Calculated properties

crystal	symmetry	case	measured	method	result
Sr₃Al₂O₆	R3̄c	-	-	r²SCAN	V/N 15 Å³/atom
LaGaTe₂	P2₁/m	-	-	HSE	computed smallest direct band-gap energy Eg,dir 1.57 eV
LaMg₂Bi₂	P3̄m1	-	-	r²SCAN	lowest plasma frequency ωp along any direction 1.13 eV; ωp (maximum over directions) 3.82 eV; a-axis plasma energy ħω_p 3.82 eV; plasma energy along the b direction 3.82 eV; ωp,c 1.13 eV; Fermi velocity (RMS average) 4.81 10⁵ m/s
YBiV₂O₈	I4̄m2	-	-	r²SCAN	highest zone-centre vibrational wavenumber excluding the longitudinal-optical (LO) shift 893 cm-1; wavenumber of the most intense Raman band in the 120–400 cm⁻¹ region 367 cm-1; Raman scattering efficiency of the strongest peak in the 120–400 cm⁻¹ range 564.6 10⁻⁹ per cm and steradian; fraction of the full spectrum's integrated Raman intensity due to the strongest line from 120 to 400 cm⁻¹ 28 %; total Raman dS/dΩ (non-LO modes, 120–400 cm⁻¹) 851.7 10⁻⁹ per cm and steradian
LaYAu₂	Amm2	-	-	r²SCAN	shear modulus G 20 GPa; elastic modulus 56 GPa
Hg2GeF6	R3m	-	-	r²SCAN+rVV10	net magnetization 0.0 Bohr magnetons per atom
UO2F2	R-3m	(0001) surface	-	r²SCAN+rVV10	surface energy per unit area 0.1 J m-2
ZnAlPS	R3m	-	-	r²SCANh	net magnetization 0.0 Bohr magnetons per atom
Y₄NiGa₃	Pmm2	-	-	r²SCAN	shear modulus G 33 GPa; elastic modulus 85 GPa
ZnCo₃Fe₈O₁₆	P1	-	-	r²SCAN+U, with HSE06's ε∞	highest zone-centre phonon wavenumber with the longitudinal-optical (LO) correction 695 cm-1; birefringence in the static limit 0.135
NaBaSbSe₃	P2₁/c	-	volume = 30.18 Å³/atom (296 K, diffraction)	r²SCANh	V/N 31 Å³/atom
ordered ZnSe₀.₇₅S₀.₂₅	I4̄2m	-	-	r²SCAN+rVV10	bulk modulus 71 GPa